First-principles data

compound; space group; case; functional; remark; result; experimental value
Si5Ge3Sn2; R3m; at 1 GPa; GFN1-xTB (tight binding); -; mean atomic volume 24 Å³ per atom; -
MoSeTe; -; isolated sheet, biaxially strained in plane by +1.5%; LAK; -; "strain energy per atom 5.539 meV per atom; average in-plane stress σ_2D (+ tensile, − compressive) 1.653 N/m"; -
LiNbO3; R3m, No. 160; -; HSE; -; computed lowest direct band-gap energy E_dir 5.188 eV; LiNbO3 (R3c): smallest direct gap 3.9 eV (single crystal, 298 K, direct transition)
CaMg2AsBi; P3m1, No. 156; -; SCAN; -; computed lowest direct band-gap energy E_dir 0.935 eV; -
Cs2SiF6; Fm-3m; on the lattice of Tl2SiF6; GGA-PBEsol; without LO-TO splitting; maximum zone-center phonon frequency (no LO-TO splitting) 715 cm⁻¹; unstrained Cs2SiF6 (Fm-3m): highest zone-centre phonon 723 cm⁻¹ (powder, infrared absorption in Nujol mull)
theta-CuGa2; P4/mmm, No. 123; -2.25% (001) biaxial strain; PW91; -; computed electronic band gap 0.0 eV; -
GaAl2BAs4; Cm, No. 8; -; HSE06@PBE; -; computed lowest direct band-gap energy E_dir 0.926 eV; -
D022 TiAl3; I4/mmm, No. 139; under 1.5 GPa; EAM (force field); "doubtful: it relaxed to a cell whose proportions differ from the given one's by over 8%; without LO-TO splitting"; maximum zone-center phonon frequency (no LO-TO splitting) 397 cm⁻¹; -
Mn2NiAu; P4/mmm, No. 123; -; LDA; -; heat of formation 0.3 eV per atom; -
CoZnSiO4; Imma, No. 74; -; GGA-PBEsol; -; net spin moment 0.0 μ_B/atom; -
Cd4SSe2Te; P3m1, No. 156; (0001) biaxial strain, ε_∥ = +2%, ε_⊥ = 0; PET-OMAD-S (machine-learned potential); without LO-TO splitting; maximum zone-center phonon frequency (no LO-TO splitting) 256 cm⁻¹; -
Ru4GeSi; P-6m2; -; SevenNet-0 (machine-learned potential); -; heat of formation -0.2 eV per atom; -
NbTi3O8; C2/m, No. 12; +2.4% (100) biaxial strain; GFN1-xTB (tight binding); -; computed electronic band gap 0.0 eV; -
Si8C7Ge; Pm, No. 6; +1.5% [001] uniaxial strain; GGA-PBE; -; "longest C–neighbour distance in the first coordination sphere 2.016 Å; mean transverse normal strain -0.285 %"; -
ZrMoCN; R3m, No. 160; -; PET-OMAD-S (machine-learned potential); without LO-TO splitting; maximum zone-center phonon frequency (no LO-TO splitting) 632 cm⁻¹; -
Ti4HfCN4; R3m; -; PET-MAD-S 1.6 (machine-learned potential); -; bulk elastic modulus 248 GPa; -
2H-SiC; P63mc; started as wurtzite; PET-OMat-S (machine-learned potential); -; mean atomic volume 11 Å³ per atom; volume 10.34 Å³/atom (diffraction)
In3AlGa2N6; P31m, No. 157; -; GGA-PBEsol; without LO-TO splitting; maximum zone-center phonon frequency (no LO-TO splitting) 692 cm⁻¹; -
FeSi-type RuSi; P213, No. 198; -; HSE06@PBE; -; computed electronic band gap 0.5 eV; band gap 0.31 eV (activated resistivity)
InGaAl2Sb4; Pmm2, No. 25; under 1 GPa; GGA-PBE; -; m_h* (harmonic average over directions) 0.075 m_e; -
In6P3As2Sb; P-4m2, No. 115; -; GGA-PBEsol; -; "VRH shear modulus G 26.97 GPa; Young's modulus (Voigt–Reuss–Hill average) 70.03 GPa; elastic stiffness constant C11 98.79 GPa; elastic stiffness constant C12 29.66 GPa; elastic stiffness constant C13 45.59 GPa; elastic stiffness constant C33 81.50 GPa"; -
Ba2AsNbO6; P4/mmm, No. 123; -; revTPSS; -; average DOS within approximately ±0.2 eV of the Fermi level 0.065 states/eV per atom; -
Zn2Si2S3Te3; C2/m; -; LDA; doubtful; average DOS within approximately ±0.2 eV of the Fermi level 0.278 states/eV per atom; -
PbVN2; R-3m, No. 166; under 8 GPa; PET-OMat-S (machine-learned potential); -; mean atomic volume 12 Å³ per atom; -
Na3SbSeS3; R3m; -1.5% biaxial strain in the (0001) plane; r²SCAN; -; "a-axis length 9.926 Å; cell length c 6.643 Å; crystallographic density D_x 3.216 g/cm^3; average nearest-neighbor distance 2.576 Å; minimum distance from S to its nearest neighbors 2.337 Å; longest S–neighbour distance in the first coordination sphere 2.337 Å"; -
Sn; Fm-3m, No. 225; -; GFN1-xTB (tight binding); -; mean atomic volume 20 Å³ per atom; Sn (I41/amd): volume 27.06 Å³/atom (298 K, diffraction)
ordered WS1.5Se0.5; P3m1, No. 156; -; rSCAN; doubtful: it includes the strain energy of another functional's geometry; heat of formation -0.5 eV per atom; -
TiSnSe4; -; isolated sheet; r²SCAN; -; work function Φ 5.8 eV; -
BaSnS2; P21/c, No. 14; +1% [010] uniaxial strain; GGA-PBEsol; -; "wavenumber of the lowest-lying optical phonon at the Brillouin zone centre (negative if imaginary) 22.14 cm⁻¹; direction-averaged optical dielectric constant 7.722; zero-frequency electronic refractive index (directional average) 2.779"; -
Ca2AsCl; P3m1, No. 156; -; GW (G0W0@PBEsol); -; computed electronic band gap 2.5 eV; -
NbWMo; P3m1, No. 156; -; r²SCAN; -; mean atomic volume 16 Å³ per atom; -
CuSbS2; R-3m, No. 166; -; GGA-PBEsol; -; "crystallographic density D_x 5.711 g/cm^3; average nearest-neighbor distance 2.576 Å; a-axis length 3.777 Å; cell length c 17.61 Å; average nearest-neighbor distance at the 6-coordinate S site 2.634 Å"; CuSbS2 (chalcostibite, Pnma): density 5.01 g/cm³ (calculated from X-ray cell)